DFT results

Q: What does GGA-PBEsol give for Gd$_{2}$Co$_{2}$SiGe$_{5}$ (Amm2)?
A: The ΔE$_{f}$ is -0.65 eV per atom.

Q: What does rVV10 give for AsGaO$_{2}$S (P4mm) (remark: without LO-TO splitting)?
A: The maximum zone-center phonon frequency (no LO-TO splitting) is 551 1/cm.

Task: estimate the GGA-PBEsol result for intermetallic PtCu$_{3}$ (Pmmm).
Answer: mean atomic volume 12.4 A^3/atom

Q: What does HSE give for Sn (Pm-3n)?
A: The calculated electronic band gap is 0.00 eV.
As measured, Sn (Fd-3m) has a band gap of 0 eV (at an unstated temperature).

Q: What does HISS give for HfC$_{2}$ (hafnium carbide) (P6/mmm)?
A: The mean atomic volume is 9.4 A^3/atom.

Q: What does DD-RSH-CAM give for MnTiF$_{6}$ (manganese titanium fluoride) (Fm-3m) (+2% uniaxial strain along [111])?
A: The calculated electronic band gap is 8.45 eV.

Task: estimate the DFT-LDA result for B$_{2}$CSe (I-42d).
Answer: direction-averaged hole mass m$_{h}$ (harmonic mean) 0.352 mₑ

Task: estimate the GW (G0W0 from r2SCAN) result for Ba2Ca2SiGeSe8 (Pm) (on the lattice of Ba2Ca2SiGeS8).
Answer: calculated electronic band gap 2.90 eV

Task: estimate the r²SCAN result for HfTi2S4Se2 (P-3m1) (remark: doubtful: it includes the strain energy of another functional's geometry).
Answer: ΔE$_{f}$ -1.53 eV per atom

Q: What does GGA-PBEsol give for BaPtSnGe$_{2}$ (barium platinum tin germanide) (I4mm)?
A: The bulk modulus is 82 GPa.

Q: What does r²SCAN give for intermetallic RuPdZn$_{2}$ (Fm-3m)?
A: The mean atomic volume is 13.6 A^3/atom.

Task: estimate the HSE result for BeZn$_{3}$Se$_{4}$ (beryllium zinc selenide) (Pm) (+2.4% biaxial strain in the (010) plane, other dimensions held).
Answer: calculated electronic band gap 2.60 eV

Task: estimate the HSE result for InAl$_{2}$P$_{3}$ (indium aluminum phosphide) (Imm2) (at 1 GPa).
Answer: calculated smallest valence-to-conduction band gap at the same k-point 2.331 eV

Task: estimate the r²SCAN result for BaSrF$_{2}$Br$_{2}$ (P4mm).
Answer: a-axis lattice constant 4.377 Å, c-axis length 7.418 Å, volumetric mass density 4.940 g/cm³ and average nearest-neighbor distance 2.822 Å

Task: estimate the r2SCAN+rVV10 result for CdI2-type SiS2 (P-3m1) (+1% uniaxial strain along [11-20]).
Answer: mean atomic volume 18.4 A^3/atom
In the lab, unstrained SiS2 (I-42d) shows a volume of 21.34 Å³/atom (diffraction).

Q: What does SevenNet-l3i5 (machine-learned potential) give for intermetallic MnCo$_{4}$Cd$_{2}$In (Pmmm) (remark: doubtful: it relaxed to a cell whose proportions differ from the given one's by over 8%)?
A: The G$_{H}$ is 34.84 GPa, the aggregate Young's modulus Y (VRH) is 95.30 GPa, the Poisson's ratio (Voigt–Reuss–Hill average) is 0.368, the polycrystalline P-wave velocity is 4.323 km s⁻¹, the transverse acoustic velocity v$_{T}$ in polycrystalline form is 1.977 km s⁻¹ and the elastic Debye temperature θ$_{D}$ is 270.9 K.

Task: estimate the GGA-PBEsol result for Li$_{12}$BiSb$_{3}$ (lithium bismuth antimonide) (Pm-3m).
Answer: direction-averaged hole mass m$_{h}$ (harmonic mean) 0.257 mₑ, G$_{H}$ 26.31 GPa, aggregate Young's modulus Y (VRH) 62.24 GPa, highest zone-center phonon frequency of the computed cell 389.1 1/cm, alloy formation enthalpy from the Fm-3m parent compounds Li$_{3}$Sb and Li$_{3}$Bi 1.161 meV per atom and Poisson's ratio (Voigt–Reuss–Hill average) 0.183

Q: What does r2SCAN-L give for intermetallic AgCuIn$_{2}$ (I4/mmm)?
A: The density of states within about 0.2 eV of the Fermi energy is 0.342 states/eV per atom and the Fermi velocity averaged over the Fermi surface is 10.78 10⁵ m/s.

Task: estimate the GGA-PBEsol result for RbKMg$_{2}$Sb$_{2}$ (rubidium potassium magnesium antimonide) (P4mm).
Answer: bulk modulus 24 GPa

Q: What does PET-OMAD-S (machine-learned potential) give for CaO (calcium oxide) (+3% shear strain between [110] and [001])?
A: The E$_{strain}$ is 2.809 meV per atom and the shear stress is 2.233 GPa.

Q: What does optB86b-vdW give for YCuSn (P63mc) (on the lattice of YAuSn)?
A: The density of states within about 0.2 eV of the Fermi energy is 0.167 states/eV per atom.

Task: estimate the r²SCAN result for TiNiGe (Pnma) (-2% uniaxial strain along [010]).
Answer: calculated electronic band gap 0.00 eV

Task: estimate the r2SCANh result for CaMgVI$_{6}$ (calcium magnesium vanadium iodide) (P312) (+1% biaxial strain in the (0001) plane).
Answer: net magnetic moment μ 0.33 μB/atom

Task: estimate the r2SCAN+rVV10 result for Cd2MnCl6 (P-31m) (remark: doubtful).
Answer: direction-averaged hole mass m$_{h}$ (harmonic mean) 1.802 mₑ

Task: estimate the GGA-PBEsol result for CdZn$_{5}$S$_{4}$Se$_{2}$ (P3m1).
Answer: stiffness matrix element C13 43.52 GPa, stiffness matrix element C33 130.9 GPa, stiffness matrix element C44 23.67 GPa, Poisson's ratio (Voigt–Reuss–Hill average) 0.322, polycrystalline P-wave velocity 4.756 km s⁻¹ and transverse acoustic velocity v$_{T}$ in polycrystalline form 2.438 km s⁻¹

Q: What does GGA-PBEsol give for Mg$_{2}$Zn$_{2}$S$_{2}$SeTe (Pm)?
A: The polycrystalline P-wave velocity is 4.552 km s⁻¹, the transverse acoustic velocity v$_{T}$ in polycrystalline form is 2.204 km s⁻¹ and the elastic Debye temperature θ$_{D}$ is 256.0 K.

Q: What does r²SCAN give for CuAlSe2 (P42/m)?
A: The lowest optical phonon frequency at Γ (imaginary shown as negative) is 48.56 1/cm.

Task: estimate the r²SCAN result for NbZrTi$_{2}$N$_{4}$ (niobium zirconium titanium nitride) (Pmm2) (on the lattice of HfZrTi2N4).
Answer: electron-phonon coupling constant λ 0.586 and electron MFP at 300 K 3.791 nm

Task: estimate the PET-OMAD-S (machine-learned potential) result for Li2MgPbSe3S (P1).
Answer: G$_{H}$ 12.35 GPa, aggregate Young's modulus Y (VRH) 32.75 GPa, Poisson's ratio (Voigt–Reuss–Hill average) 0.326, polycrystalline P-wave velocity 3.350 km s⁻¹, transverse acoustic velocity v$_{T}$ in polycrystalline form 1.703 km s⁻¹ and elastic Debye temperature θ$_{D}$ 194.1 K

Q: What does vdW-DF-cx give for intermetallic LaSc$_{2}$Ga$_{3}$ (P4/mmm) (+1.6% biaxial strain in the (001) plane)?
A: The density of states within about 0.2 eV of the Fermi energy is 0.518 states/eV per atom, the E$_{strain}$ is 3.504 meV per atom and the mean in-plane stress σ$_{∥}$ (positive = tensile) is 1.550 GPa.

Task: estimate the PET-OMAD-S (machine-learned potential) result for intermetallic SrCa$_{3}$Cu (Pm-3m) (remark: without LO-TO splitting).
Answer: maximum zone-center phonon frequency (no LO-TO splitting) 209 1/cm

Task: estimate the r2SCAN+D3(BJ) result for Hf2Ti2SSe7 (P3m1) (-1% biaxial strain in the (0001) plane) (remark: without LO-TO splitting).
Answer: maximum zone-center phonon frequency (no LO-TO splitting) 328 1/cm